First-principles data

[optB88-vdW] RbLiTa2O6 (Pmm2), +2% uniaxial strain along [100], other dimensions held: strain energy per atom = 5.697 meV atom⁻¹, σ_uniaxial (tensile > 0) = 6.844 GPa
[revTPSS] hafnium dioxide (Pca21): relative total energy (P21/c phase taken as zero) = 18.27 meV atom⁻¹
[DFT (PBE)] cobalt metal (Fm-3m): net spin moment = 1.6 μB per atom; vs experimental value: saturation moment per atom 1.7 μB (close-packed cubic)
[DFT (PBE)] cubic lead titanium oxide (Pm-3m): average volume per atom = 12 Å3/atom; vs experimental value: PbTiO3 (P4mm): volume 12.67 Å³/atom (158 K, diffraction)
[DFT (PBEsol)] rutile iridium(IV) oxide, under biaxial strain of +0.75% in the (001) plane: frequency of the lowest Γ-point optical mode (negative values denote imaginary frequencies) = 177.0 cm-1
[MACE-MPA-0 (machine-learned potential)] WNbCo4 (F-43m): Hill-averaged shear modulus GH = 85.69 GPa, E_VRH = 229.6 GPa, single-crystal elastic constant C11 = 345.2 GPa, single-crystal elastic constant C12 = 185.6 GPa, single-crystal elastic constant C44 = 89.87 GPa, polycrystalline Poisson's ratio ν (Hill average) = 0.340
[r2SCAN meta-GGA] Sr3ZrSn2O9 (Pmm2) (remark: doubtful): aggregate shear-wave velocity VS = 4.096 km/s, Debye temperature from elastic constants = 565.8 K
[PBE+D3(BJ)] V2WMoS8 (Pmm2), under biaxial strain of +1.5% in the (010) plane: a-axis length = 3.191 angstrom, unit cell dimension b = 11.70 angstrom, c = 5.533 angstrom, density ρ = 5.128 g/cm³, average nearest-neighbor distance ⟨dNN⟩ = 2.364 angstrom, shortest Mo–neighbor distance in the first coordination shell = 2.393 angstrom